First-principles data

LaGd2Al3Te6 (P1); hybrid DFT (HSE06); magnetic moment per atom: 1.17 μ_B/atom
In2Al3As3P2 (Imm2); MS2; calculated band-gap energy: 1.53 eV
TaMo (Cmme); DFT (r2SCAN); DOS within ~0.2 eV of EF: 0.665 states/eV per atom; average vF: 6.105 10⁵ m/s; Drude plasma energy ħω_p averaged over directions: 7.351 eV; ⟨ρλ⟩ (orientational average): 6.909 10⁻¹⁶ Ω m²
MgHgZn2S4 (No. 160); r2SCAN+rVV10; calculated band-gap energy: 1.34 eV
LaInS2 (No. 160); DFT-PBEsol; ΔEf: -1.39 eV/atom
1T-TiTe2 (No. 164), uniaxial [1-100] strain of +1.5%; SCAN+rVV10; calculated band-gap energy: 0.00 eV [experimental value: unstrained TiTe2 (P-3m1): band gap = 0 eV (metallic, no gap)]
Sc4GeSe2P (No. 10); DFT (r2SCAN); lowest q = 0 optical phonon frequency ν_opt (minus sign if imaginary): 112.3 cm-1
CsRb5Au2Br4 (No. 12); r2SCAN+D4 (remark: without LO-TO splitting); maximum zone-center phonon frequency (no LO-TO splitting): 93 cm-1
CdHg2Zn2Te5 (No. 119); hybrid DFT (HSE06); lowest q = 0 optical phonon frequency ν_opt (minus sign if imaginary): 23.80 cm-1
Ba3In2Zn (No. 123); DFT (r2SCAN) (remark: doubtful: the cell may not be fully relaxed); bare in-plane plasma frequency ωp,ab: 4.004 eV; intraband plasma frequency ωp (E ∥ c): 3.828 eV; ⟨ρλ⟩ (orientational average): 17.06 10⁻¹⁶ Ω m²; (ρλ)_ab: 16.67 10⁻¹⁶ Ω m²; out-of-plane (c-axis) ρλ product: 17.89 10⁻¹⁶ Ω m²
HfPd (Pmma); vdW-DF-cx; cell volume per atom: 17.6 Å³/atom
Na2PbOTe (No. 123), using the Na2CdOTe cell parameters; DFT (r2SCAN); mean nearest-neighbor separation: 2.472 Å